First-principles data

When Nb<sub>Mo</sub> in W<sub>3</sub>MoS<sub>3</sub>Se<sub>5</sub> in Pm (1 in every 4 substituted) is calculated with HSE06, the computed largest E<sub>g</sub> near the Fermi energy is 1.325 eV and the computed HOMO-LUMO gap is 0.000 eV.
We ran HSE06 on Sb<sub>S</sub> in Li<sub>2</sub>PbSnS<sub>2</sub>Se<sub>2</sub> in C2 (1 in every 8 substituted) and found that its computed largest E<sub>g</sub> near the Fermi energy is 0.844 eV, its computed HOMO-LUMO gap is 0.844 eV, its total spin moment m<sub>s</sub> of the cell is 1 μB and its largest local magnetic moment (spin contribution) is 0.484 μB.
When Sn<sub>Si</sub> in wurtz-stannite Cu<sub>2</sub>CdSiSe<sub>4</sub> (1 in every 4 substituted) is calculated with HSE06, the computed largest E<sub>g</sub> near the Fermi energy is 1.328 eV and the computed HOMO-LUMO gap is 1.328 eV.
When ScGa2AlN4 in Amm2 is calculated with HSE12, the computed largest E<sub>g</sub> near the Fermi energy is 4.088 eV and the computed HOMO-LUMO gap is 4.088 eV.
When Mg<sub>Ga</sub> (site 1 of 4) in Ga<sub>6</sub>P<sub>2</sub>As<sub>3</sub>Sb in Pmm2 (1 in every 12 substituted) is calculated with HSE06, the computed largest E<sub>g</sub> near the Fermi energy is 0.677 eV and the computed HOMO-LUMO gap is 0.000 eV.
When Nb<sub>Si</sub> in c-silicon (1 in every 32 substituted) is calculated with HSE06, the computed largest E<sub>g</sub> near the Fermi energy is 0.352 eV, the computed HOMO-LUMO gap is 0.000 eV, the total spin moment m<sub>s</sub> of the cell is 1 μB and the largest local magnetic moment (spin contribution) is 0.633 μB. Experiment gives undoped Si (diamond cubic, Fd-3m) a band gap of 1.1 eV.
When neutral Al<sub>In</sub> (site 1 of 3) in In<sub>3</sub>Al<sub>5</sub>PAs<sub>7</sub> in R3m (supercell size: 48 atoms) is calculated with r²SCAN+rVV10, the computed largest E<sub>g</sub> near the Fermi energy is 1.258 eV and the computed HOMO-LUMO gap is 1.258 eV.
We ran LC-ωPBE on K<sub>2</sub>RuBr<sub>6</sub> in C2/m (remark: doubtful) and found that its computed largest E<sub>g</sub> near the Fermi energy is 7.025 eV.
We ran DD-RSH-CAM on neutral Li<sub>Fe</sub> in elpasolite-type K<sub>2</sub>LiFeF<sub>6</sub> (supercell size: 40 atoms) and found that its computed largest E<sub>g</sub> near the Fermi energy is 7.534 eV, its computed HOMO-LUMO gap is 0.000 eV, its total spin moment m<sub>s</sub> of the cell is 13 μB and its largest local magnetic moment (spin contribution) is 4.235 μB.
We ran BEEF-vdW on Co substituting for Cr in TlCrO2Cl2 in Pmm2 (1 in 4) and found that its computed largest E<sub>g</sub> near the Fermi energy is 0.247 eV and its computed HOMO-LUMO gap is 0.044 eV.
We ran r²SCAN+D3(BJ) on andalusite (Al<sub>2</sub>SiO<sub>5</sub>) and found that its computed largest E<sub>g</sub> near the Fermi energy is 5.704 eV and its computed HOMO-LUMO gap is 5.704 eV. When it is measured, the band gap is 9.2 eV (andalusite, 300 K, normal-incidence specular reflectance).
When Mg2SiO4 in Cmc21 is calculated with r²SCAN+D4, the computed largest E<sub>g</sub> near the Fermi energy is 5.798 eV and the computed HOMO-LUMO gap is 5.798 eV. As measured, Mg2SiO4 (forsterite, Pnma) has a band gap of 8.4 eV (single crystal).
When Br<sub>F</sub> in PtS<sub>4</sub>F in P-1 (1 in every 4 substituted) is calculated with GW (G0W0 from r²SCAN), the computed largest E<sub>g</sub> near the Fermi energy is 2.699 eV and the computed HOMO-LUMO gap is 2.699 eV.
When a neutral Cu interstitial in Cs2SrMgBi2 in P-4m2 (24-atom cell) is calculated with HSE06, the computed largest E<sub>g</sub> near the Fermi energy is 0.943 eV and the computed HOMO-LUMO gap is 0.000 eV.
We ran HSE06 on Mg<sub>2</sub>ZrTiN<sub>4</sub> in P2/m and found that its computed largest E<sub>g</sub> near the Fermi energy is 1.559 eV and its computed HOMO-LUMO gap is 1.559 eV.
When GaAlTeSe in P3m1 is calculated with vdW-DF3-opt2, the computed largest E<sub>g</sub> near the Fermi energy is 0.568 eV and the computed HOMO-LUMO gap is 0.568 eV.
We ran r2SCAN on a Se_S center (site 3 of 4) in Ag2SbAlS4 in P1, no. 1 (1 in 16) and found that its computed largest E<sub>g</sub> near the Fermi energy is 1.290 eV and its computed HOMO-LUMO gap is 1.290 eV.
We ran r2SCAN on Li substituting for Zn in Gd2ZnO4 in C2/m (1 in 4) and found that its computed largest E<sub>g</sub> near the Fermi energy is 3.408 eV and its computed HOMO-LUMO gap is 0.061 eV.
When Cl<sub>O</sub> (site 1 of 4) in Rb<sub>2</sub>Se<sub>2</sub>O<sub>7</sub> in C2/c (1 in every 28 substituted) is calculated with DSH, the computed largest E<sub>g</sub> near the Fermi energy is 5.435 eV, the computed HOMO-LUMO gap is 5.435 eV, the total spin moment m<sub>s</sub> of the cell is 1 μB and the largest local magnetic moment (spin contribution) is 0.262 μB.
When orthorhombic zinc silicon nitride in Pna2<sub>1</sub> is calculated with DSH, the computed largest E<sub>g</sub> near the Fermi energy is 5.511 eV and the computed HOMO-LUMO gap is 5.511 eV.
When Pb substituting for Al in KAg2AlF6 in R-3 (1 in 4) is calculated with HSE06, the computed largest E<sub>g</sub> near the Fermi energy is 2.012 eV, the computed HOMO-LUMO gap is 1.226 eV, the total spin moment m<sub>s</sub> of the cell is 1 μB and the largest local magnetic moment (spin contribution) is 0.239 μB.
When a neutral S vacancy (next to 1 Mo and 2 Zr) in a sheet of ZrWMoS6 (27-atom cell) is calculated with mBEEF, the computed largest E<sub>g</sub> near the Fermi energy is 0.580 eV and the computed HOMO-LUMO gap is 0.000 eV.
We ran HSE06 on a neutral Sr vacancy (site 1 of 2) in Sr4HfCoO8 in Cmmm (28-atom cell) and found that its computed largest E<sub>g</sub> near the Fermi energy is 1.748 eV, its computed HOMO-LUMO gap is 1.748 eV, its total spin moment m<sub>s</sub> of the cell is 4 μB and its largest local magnetic moment (spin contribution) is 1.618 μB.
When a neutral Sr vacancy (site 1 of 2) in Sr2CaSnTe4 in P2/m (32-atom cell) is calculated with PBEsol, the computed largest E<sub>g</sub> near the Fermi energy is 1.403 eV and the computed HOMO-LUMO gap is 0.000 eV.